Simulation summary

Crystal & Space group & Theory & Volume per atom [Å3/atom] & experiment \\
\hline
orthorhombic ZnK₂O₂ & Ibam, #72 & r²SCAN & 17 & - \\
GaIr$_2$SrSi & P4/nmm & r²SCAN & 18 & - \\
Ni$_4$CaB & P6/mmm & r²SCAN & 12 & volume 12.68 Å³/atom (diffraction) \\
Ho$_3$LiGeS$_7$ & P6$_3$ & r²SCAN & 20 & - \\
Ca$_5$Ge$_3$ & I4/mcm & r²SCAN & 27 & volume 27.69 Å³/atom (diffraction) \\
RaHfO3 & Pm-3m & r²SCAN & 15 & - \\
Ca4Sn3O10 & Cmce & r2SCANh & 14 & - \\
Zr$_3$ScN & Pm$\bar{3}$m & r²SCAN & 19 & - \\
Ca6Co3FeO12 & C2 & r2SCAN+U & 11 & - \\
InMg$_2$CuS$_4$ & I$\bar{4}$2m & r²SCAN & 22 & - \\
Mn$_3$KS$_6$ & P$\bar{3}$m1 & r2SCAN+rVV10 & 19 & - \\
NpSmO$_4$ & Fddd & r²SCAN & 13 & - \\